First-principles data

[PBE+D3(BJ)] Mo2NbS8W (space group Cm), P = 4.5 GPa: cell parameter a = 23.60 Å, unit-cell edge length b = 3.152 Å, lattice constant c = 5.464 Å, crystallographic density D_x = 6.090 g/cm3, average nearest-neighbour interatomic distance = 2.395 Å, d_min(Mo–first shell) = 2.391 Å
[rev-vdW-DF2] TlTaSe4 (space group P-6m2): electronic DOS in a window of about ±0.2 eV centered on the Fermi energy = 0.832 states/eV per atom
[HSE06@PBE] ordered GeS0.5Se0.5 (space group P2_1/m), -2.4% strain along the [100] axis, no transverse cell relaxation: calculated smallest valence-to-conduction band gap at the same k-point = 1.474 eV; vs measured: unstrained GeS0.5Se0.5 (alloy, Pnma): smallest direct gap 1.38 eV (polarised absorption and photoreflectance)
[PET-OMat-S (machine-learned potential)] Si5Sn (space group C2/m): formation energy from the elements = 0.1 eV atom⁻¹